DFT results

Calculations on Ti3Ta3GeSi2 [P-62m, no. 189] with HSE yield a cell volume per atom of 15.8 Å^3/atom.
With r2SCAN+D3(BJ), we obtain for Zr2SOH2Br2 [Pm, no. 6] a cell volume per atom of 17.1 Å^3/atom.
Calculations on Heusler TiCo2Sn [Fm-3m] with GGA-PBEsol yield a cell volume per atom of 13.5 Å^3/atom. Measurements on TiCo2Sn (Fm-3m) find a volume of 14.02 Å³/atom (diffraction).
With r²SCAN, we obtain for CsUHfTe5 [Pmma, no. 51] a cell volume per atom of 36.4 Å^3/atom.